Computed values

| Formula | Space group | System | Functional | Remark | Result | lab value |
|---|---|---|---|---|---|---|
| trigonal Pb2SbBr | P3m1, trigonal | keeping the Pb2SbI lattice | HSE06 | - | calculated band gap Eg 0.70 eV | - |
| 2H-WSe2 | - | -3.6% uniaxial deformation along [0001] | GFN1-xTB (tight binding) | - | softest optical mode frequency at q = 0 (negative if unstable) 31.24 cm⁻¹ | - |
| tetragonal KAg2TaS4 | I-42m, tetragonal | - | PET-OMAD-S (machine-learned potential) | doubtful: it relaxed to a cell whose proportions differ from the given one's by over 8% | formation energy -0.70 eV atom⁻¹ | - |
| cubic Cs2PdCl6 | Fm-3m, cubic | - | PBEsol | - | theoretical density 3.693 g/cm³; mean nearest-neighbour distance 2.602 Å; lattice parameter a 10.17 Å; first-shell ⟨d⟩ at the Cl site 2.316 Å | a = 10.16 Å (K2PtCl6 type) |
| BaSrCu4O4 | I-4m2 | - | rigid-ion Morse (force field) | doubtful: it relaxed to a cell whose proportions differ from the given one's by over 8% | mean atomic volume 14.9 Å3/atom | - |
| orthorhombic RhCoAs | Pnma, orthorhombic | +3.6% uniaxial deformation along [010] | LDA | doubtful: it includes the strain energy of another functional's geometry | ΔE vs. the undeformed cell 18.03 meV atom⁻¹ | - |
| GeSi7C8 | P3m1 | - | PBEsol | - | formation energy -0.19 eV atom⁻¹ | - |
| rhombohedral Ba2HgB2O6 | R-3m, rhombohedral | P = 2.5 GPa | PBE | - | lattice parameter a 5.488 Å; c lattice constant 17.94 Å; theoretical density 6.311 g/cm³; mean nearest-neighbour distance 1.737 Å; shortest bond length from Ba to its first coordination sphere 2.794 Å; maximum first-shell bond length around barium 3.211 Å | - |
| Pb2SnTiO6 | Amm2 | - | SevenNet-0 (machine-learned potential) | - | mean atomic volume 15.1 Å3/atom | - |
| cubic Li2IrZn | F-43m, cubic | - | PET-OMAD-S (machine-learned potential) | without LO-TO splitting | ω_max(Γ) 425 cm⁻¹ | - |
| calcite-type GaBO3 | R-3c | +3% biaxial strain in the (10-10) plane | HSE06@PBE | - | calculated band gap Eg 5.48 eV | - |
| tetragonal BaMn2SnO6 | P4/mmm, tetragonal | P = 6 GPa | r2SCAN | - | density of states within about 0.2 eV of the Fermi energy 0.210 states/eV per atom; near-EF spin polarization 92.53 %; maximum atom-resolved spin moment 3.096 μ_B | - |
| RbPbI2Br | P4/mmm | - | PET-OMat-S (machine-learned potential) | - | Hill shear modulus 6.65 GPa; Hill Young's modulus EH 17.58 GPa; ω_max(Γ) of the simulation cell 77.28 cm⁻¹; ΔE relative to Pmmm -10.08 meV atom⁻¹ | - |
| rhombohedral Bi2Te3 | - | - | r2SCAN | - | mean atomic volume 33.8 Å3/atom | volume = 33.87 Å³/atom (diffraction) |
| orthorhombic SrCaHf2O6 | Imm2, orthorhombic | - | LDA | without LO-TO splitting | ω_max(Γ) 834 cm⁻¹ | - |
| ScNbO4 | Cmmm | -2.4% biaxial strain in the (010) plane | MACE-MPA-0 (machine-learned potential) | - | ΔE vs. the undeformed cell 24.26 meV atom⁻¹; average in-plane normal stress (+ tensile, − compressive) -13.83 GPa | - |
| monoclinic CoNiAl | Cm, monoclinic | (001) biaxial strain, ε∥ = +2%, ε⊥ = 0 | PBE | - | mean nearest-neighbour distance 2.460 Å; shortest bond length from Co to its first coordination sphere 2.439 Å; maximum first-shell bond length around cobalt 3.068 Å | - |
| trigonal GeBi2Sb2S7 | P3m1, trigonal | - | LDA | - | calculated band gap Eg 0.38 eV | - |
| monoclinic Ti2WPdSi4 | Pm, monoclinic | - | PBEsol | - | average Pd-site bond length (3 nearest neighbors) 2.451 Å | - |
| trigonal Al3PAs2 | P3m1, trigonal | -2.4% isotropic strain within the (0001) plane | PBE+D3(BJ) | - | calculated band gap Eg 1.10 eV | - |
| Ti4S2Se3Te3 | P3m1 | - | r2SCAN+rVV10 | - | mean atomic volume 23.8 Å3/atom | - |
| FeWS3Se | P3m1 | at 1 GPa | rev-vdW-DF2 | - | relative volume change -2.023 % | - |
| monoclinic ScB7N8 | Cm, monoclinic | +1% uniaxial deformation along [010] | PBE+D3(BJ) | doubtful | CBM effective mass 3.60 m₀ | - |
| monoclinic YNbO4 | P2/c, monoclinic | -0.75% isotropic strain within the (010) plane | PET-OMat-S+D3(BJ) (machine-learned potential) | - | mean atomic volume 12.3 Å3/atom | unstrained YNbO4 (C2/c): volume = 12.36 Å³/atom (diffraction) |